HSE06 gives Mn2Ge [P63/mmc] (-1% biaxial strain in the (0001) plane) a calculated energy band gap of 0.00 eV. N12 predicts that trigonal Ba2ZnF6 [P-3m1] (-1.5% strain applied along the [0001] axis) has a calculated energy band gap of 6.51 eV. PBEsol gives CsNdO2 [R-3m] a calculated energy band gap of 0.00 eV. vdW-DF3-opt2 gives cubic SnC2N4 [Pn-3m] a calculated energy band gap of 3.36 eV. RS-DDH predicts that Rb2K3AgO2Te [Pmm2] has a calculated energy band gap of 3.66 eV. Measurements on unstrained CuGaO2 (R-3m) find a band gap of 2.55 eV (powder, optical absorption). HSE06 gives delafossite CuGaO2 [R-3m] (+1.6% strain applied along the [0001] axis) a calculated energy band gap of 2.34 eV. r2SCAN+D3(BJ) gives monoclinic HfSe2Br2 [C2/m] a calculated energy band gap of 1.39 eV. HSE06 gives triclinic CuInGeTe3Se [P1] a calculated energy band gap of 1.14 eV. HSE06 gives Be4CdTe5 [I-4m2] (+1.6% uniaxial strain along [001]) (remark: doubtful: the k-points may have missed a band edge, or a crossing of bands) a calculated energy band gap of 2.53 eV. r²SCAN predicts that tetragonal LiCrBr4 [I-4] (remark: doubtful: the run may have ended in a false, metastable or unconverged electronic or spin state) has a calculated energy band gap of 0.00 eV. r²SCAN gives tetragonal Hf3TaC4 [I4/mmm] a calculated energy band gap of 0.00 eV. As measured, PbO2 (β, P42/mnm) has an optical gap of 1.7 eV. HSE06 predicts that PbO2 [C2/m] has a calculated energy band gap of 0.75 eV. SCAN gives tetragonal CaTiNiAs2 [I-4m2] a calculated energy band gap of 0.00 eV. Experimentally, TiS2 (P-3m1) has a band gap of 0.2 eV (approximate, degenerate semiconductor). HSE06 gives cubic TiS2 a calculated energy band gap of 0.00 eV. PBEsol predicts that trigonal BeCd2Te3 [P3m1] (+2.4% (0001) biaxial strain) has a calculated energy band gap of 1.08 eV. HSE06 gives monoclinic Ca3Al2As4 [C2/c] (-1.2% (010) biaxial strain) a calculated energy band gap of 1.67 eV. HSE06 gives HfZr4 [Immm] (-2% biaxial strain in the (010) plane) a calculated energy band gap of 0.00 eV. r2SCAN-L predicts that hexagonal HfNiP [P-6m2] (-2.4% (0001) biaxial strain) has a calculated energy band gap of 0.00 eV. In experiments on Cd4HgTe5 (alloy, F-43m), the band gap is 1.05 eV (300 K, optical transmission). HSE06 gives Cd4HgTe5 [I-4m2] a calculated energy band gap of 1.12 eV. HSE06 gives tetragonal AgZnPO4 [I-4] (biaxially strained by +1.6% in the (001) plane, cell otherwise fixed) a calculated energy band gap of 3.80 eV. M06-SX gives monoclinic Ga5Al3Sb7As [Pm] a calculated energy band gap of 1.15 eV. HSE06 predicts that tetragonal SrAgPt2Sn [I-4m2] (using the SrMgPt2Sn cell parameters) has a calculated energy band gap of 0.00 eV. HSE06 predicts that monoclinic AlScN2 [C2/m] (+3% (100) biaxial strain) has a calculated energy band gap of 1.93 eV. r²SCAN gives tetragonal CaS2 [I4/mcm] (using the BaS2 cell parameters) a calculated energy band gap of 1.52 eV.